Calculated properties

r²SCAN run on La2MgTiO6 [P21/c] finished: directionally averaged high-frequency permittivity = 4.80, average total dielectric constant (electronic + ionic) = 31.0, mean energy ⟨ħω⟩ of the polar phonon modes = 71 meV, average phonon energy = 41 meV [experiment: static permittivity 28.4 (powder, Hakki-Coleman microwave resonator)]
r²SCAN+rVV10 and r²SCAN run on BaCaGeS4 [P21/m] finished: directionally averaged high-frequency permittivity = 4.76
r²SCAN run on CaSc2Se4 [P2/m] finished: directionally averaged high-frequency permittivity = 6.90, average total dielectric constant (electronic + ionic) = 15.9, mean energy ⟨ħω⟩ of the polar phonon modes = 35 meV, average phonon energy = 20 meV
r²SCAN run on alpha-cristobalite SiO2 [P41212] finished: directionally averaged high-frequency permittivity = 2.20, average total dielectric constant (electronic + ionic) = 3.9, mean energy ⟨ħω⟩ of the polar phonon modes = 104 meV, average phonon energy = 70 meV [experiment: electronic permittivity 2.211 (in the basal plane), static permittivity 3.81 (cristobalite, ceramic, microwave frequency)]
r²SCAN+rVV10 and r²SCAN run on GeAs2Te4 [R-3m] finished: directionally averaged high-frequency permittivity = 65.56
r²SCAN run on SrCaSn [Pnma] finished: directionally averaged high-frequency permittivity = 13.09
r²SCAN run on Ba3TiO5 [I4/mcm] finished: directionally averaged high-frequency permittivity = 3.90
r²SCAN run on AgCu2PSe4 [I-42m] finished: directionally averaged high-frequency permittivity = 11.53